First-principles data

GaAuI4 (C2/m, no. 12), at a pressure of 3 GPa / PBE+D3(BJ) / mean atomic volume 29.8 Å³ per atom
Mn3NiLi2O8 (R3m, no. 160) / vdW-DF-cx / maximum local spin moment 2.636 μ_B; vs experimental value: LiNi0.5Mn1.5O4 (P4332): ordered moment = 2.8 μB (for Mn, at 5 K, by neutron diffraction, on a powder)
PbGe4 (I-4m2, no. 119) / MACE-MPA-0 (machine-learned potential) / second-order elastic constant C44 26.70 GPa
CaSeO4 (F-43m) / revTPSS / computed direct band gap 3.098 eV